DFT results

crystal	space group	theory	calculated band gap [eV]	observed
Be36Ge(CN2)35N2	I-42m	HSE06	4.41	-
CaWO4	I41/a	r2SCAN	4.60	-
IrVO5	C2/c	r2SCANh	0.91	-
TaCd7Sn8Sb8As8	P1	HSE06	0.00	-
SnGeS₃	P2₁/c, monoclinic	HSE06+D3	2.09	band gap = 2.23 eV
Lu2O3	Ia-3	DD-RSH-CAM with spin-orbit coupling	6.79	band gap = 5.79 eV (optical spectra)
KAgBi₂O₄	C2/m, monoclinic	HSE06	2.90	-
BeGa2SiN4	I-42m	r2SCAN	3.98	-
La2Be2GeO7	P-421m	r2SCAN	4.86	-
MgH₂	Pbca, orthorhombic	DD-RSH-CAM	3.87	-
La₃CuO₆	P2/m, monoclinic	r2SCAN+U	1.10	-
Hg₄Cd₆SnSe₁₂	P4̄2m, tetragonal	HSE06	1.08	-